DFT (PBE) run on ZnMn2F6 in C2/m finished: maximum local moment m_max = 4.19 Bohr magnetons, magnetization = 0.50 T, lowest energy among non-FM spin configurations, referenced to FM = -27 meV per magnetic atom
DFT (PBEsol) run on monoclinic CuF₂ finished: maximum local moment m_max = 0.63 Bohr magnetons, magnetization = 0.00 T, lowest energy among non-FM spin configurations, referenced to FM = -7 meV per magnetic atom [expt.: ordered moment = 0.75 μB (monoclinic distorted rutile, for Cu, neutron powder diffraction)]
r2SCAN meta-GGA run on B₄CeIr₄ in P4₂/n finished: maximum local moment m_max = 0.83 Bohr magnetons, magnetization = 0.08 T, abs((N_↑ − N_↓)/(N_↑ + N_↓)) at EF = 44 %
r2SCAN meta-GGA run on Ce₂Pt₃Si₅ in Ibam finished: maximum local moment m_max = 0.90 Bohr magnetons, magnetization = 0.00 T, abs((N_↑ − N_↓)/(N_↑ + N_↓)) at EF = 0.0 %, lowest energy among non-FM spin configurations, referenced to FM = -6 meV per magnetic atom